Q: What does SevenNet-0 (machine-learned potential) give for orthorhombic ordered ZnSe0.5Te0.5 (Pmn21)?
A: The mean atomic volume is 26.5 Å³/atom.

Task: estimate the GGA-PBE result for hexagonal Lu2O3 ([0001] axis strained uniaxially by +1.6%).
Answer: mean atomic volume 12.8 Å³/atom
Experimentally, unstrained Lu2O3 (I213) has a volume of 14.02 Å³/atom (diffraction).

Q: What does PET-OMat-S (machine-learned potential) give for La2S2Te (I4/mmm) (at 4 GPa)?
A: The mean atomic volume is 28.0 Å³/atom.

Task: estimate the r²SCAN result for monoclinic NaSb (P21/c) (-0.8% (100) biaxial strain).
Answer: mean atomic volume 29.5 Å³/atom
Experimentally, unstrained NaSb (P21/c) has a volume of 29.80 Å³/atom (diffraction).